According to PBEsol, GeTa3C3Sn [Amm2] has a volume of 16.6 Å³/atom.
According to mTASK, SnHf2STe3Se2 [P1] has a theoretical band gap of 0.00 eV.
According to WC, wurtzite BeO has a volume of 7.0 Å³/atom. In the lab, it shows a volume of 6.90 Å³/atom (diffraction).
At the PET-OMAD-S (machine-learned potential) level, platinum cobalt silicide (PtCo3Si4) [R3] (remark: without LO-TO splitting) shows a highest zone-center phonon frequency of 404 cm-1.
According to PBEsol, copper thallium aluminum sulfide (Cu2TlAlS4) [I-42m] has a bulk modulus of 77 GPa.
At the PBEsol level, In2S2Te [I4_1md] shows a shear modulus (Hill average) of 10.59 GPa, a Young's modulus (Hill average) of 26.14 GPa, an elastic constant C11 of 33.57 GPa, an elastic constant C12 of 7.72 GPa, an elastic constant C13 of 8.81 GPa and an elastic constant C33 of 30.05 GPa.
At the PBEsol level, TiCdTeO6 [P312] shows a lowest optical phonon at the zone centre (negative if imaginary) of 79.04 cm⁻¹, a mean electronic relative permittivity of 5.001, a long-wavelength refractive index (mean over directions) of 2.236 and a birefringence (extraordinary less ordinary index) of -0.331.
At the PBEsol level, magnesium silver gallium telluride (Mg2AgGaTe4) [I-42m] (+4.5% uniaxial strain along [001], other dimensions held) (remark: without LO-TO splitting) shows a highest zone-center phonon frequency of 248 cm-1.
At the LDA level, ordered In1.5Al0.5NAs [C2] shows a density of states within about 0.2 eV of the Fermi level of 0.039 states/eV per atom.
At the PET-OMat-S (machine-learned potential) level, Y3PdZn3Si2 [P-62m] (remark: without LO-TO splitting) shows a highest zone-center phonon frequency of 285 cm-1.
At the PET-OMat-S (machine-learned potential) level, YSc3GaN5 [R3m] shows a bulk modulus of 181 GPa.
According to r²SCAN+D3(BJ), W3TiS6Te2 [P3m1] (remark: without LO-TO splitting) has a highest zone-center phonon frequency of 420 cm-1.
According to MACE-MPA-0 (machine-learned potential), NbTa2Si3C6 [P3m1] has a lowest optical phonon at the zone centre (negative if imaginary) of 25.03 cm⁻¹.
According to r²SCAN+SOC, Ga4CdP4Se [R3m] (+1% uniaxial strain along [0001], other dimensions held) has a theoretical band gap of 1.53 eV.
According to LDA (VWN), B2NP [P-4m2] has a hole mass (harmonic mean over directions) of 0.260 m_e.
According to MS-B86bl, CaLaAuCu [Amm2] (on the lattice of CaLaPdCu) has a density of states within about 0.2 eV of the Fermi level of 0.712 states/eV per atom and a mean Fermi velocity of 3.627 10⁵ m/s.
According to r²SCAN, Ga2Al2B2Sb3P3 [C2] has a volume of 20.9 Å³/atom.
According to HSE06, nickel boride (Ni2B) [I4/mcm] (+1.2% uniaxial strain along [001]) has a lowest optical phonon at the zone centre (negative if imaginary) of 121.4 cm⁻¹.
At the HSE06 level, MgCuZnCdSe4 [I-4] shows a volume of 24.7 Å³/atom.
At the rVV10 level, GeS2 [Ibam] shows a lowest optical phonon at the zone centre (negative if imaginary) of 81.85 cm⁻¹.
According to PBEsol, C40 MoSi2 (+1.8% shear strain between [1-100] and [0001]) has a lowest optical phonon at the zone centre (negative if imaginary) of 193.2 cm⁻¹.
At the PBEsol level, intermetallic AgLa2Y [I-4m2] (on the lattice of MgLa2Y) shows a mean Fermi velocity of 2.539 10⁵ m/s, a Drude plasma energy (mean over directions) of 3.372 eV, a Drude plasma energy (in the basal plane) of 3.347 eV, a Drude plasma energy (along c) of 3.421 eV, a resistivity times mean free path, ρλ (mean over directions) of 12.31 10⁻¹⁶ Ω m² and a resistivity times mean free path, ρλ (in the basal plane) of 12.49 10⁻¹⁶ Ω m².
At the rVV10 level, GaBiO2S [P4mm] shows a volume of 16.9 Å³/atom.
According to GFN1-xTB (tight binding), cubic BP (-3% biaxial strain in the (110) plane, other dimensions held) has an energy relative to the unstrained cell of 30.40 meV/atom and a mean in-plane stress, positive in tension of -14.47 GPa.
At the PBEsol level, cesium cadmium phosphide (CsCd4P3) [P4/mmm] shows a volume of 25.2 Å³/atom.
At the HSE06 level, zinc aluminum selenide (ZnAl2Se4) [P-42m] (-0.75% uniaxial strain along [110]) shows a theoretical band gap of 3.04 eV. As measured, unstrained ZnAl2Se4 (I-4) has a band gap of 3.52 eV (13 K, optical energy gap).
At the rSCAN level, palladium nickel telluride (PdNiTe4) [P2/m] (+4.5% shear strain between [001] and [010]) shows a density of states within about 0.2 eV of the Fermi level of 0.462 states/eV per atom.
According to HSE06, CaZnMg2O4 [Pmm2] has a theoretical band gap of 4.18 eV.
At the PET-OMAD-S (machine-learned potential) level, Hg4SnGe3S4 [P3m1] (remark: doubtful: it relaxed to a cell whose proportions differ from the given one's by over 8%; without LO-TO splitting) shows a highest zone-center phonon frequency of 251 cm-1.
At the MACE-MPA-0 (machine-learned potential) level, scandium tin oxide (Sc2Sn2O7) [C2/m] shows a shear modulus (Hill average) of 35.96 GPa, a Young's modulus (Hill average) of 97.12 GPa, a highest zone-centre vibration of the computed cell of 881.9 cm⁻¹, a Poisson's ratio (Hill average) of 0.350, a longitudinal speed of sound in a polycrystal of 5.910 km/s and a transverse speed of sound in a polycrystal of 2.836 km/s.
According to r²SCAN+rVV10, intermetallic TiNi4Ga [C2/m] has a volume of 11.6 Å³/atom.
At the SOGGA11-X level, KNa2Au3SbP [R3m] shows a theoretical smallest direct gap of 2.421 eV.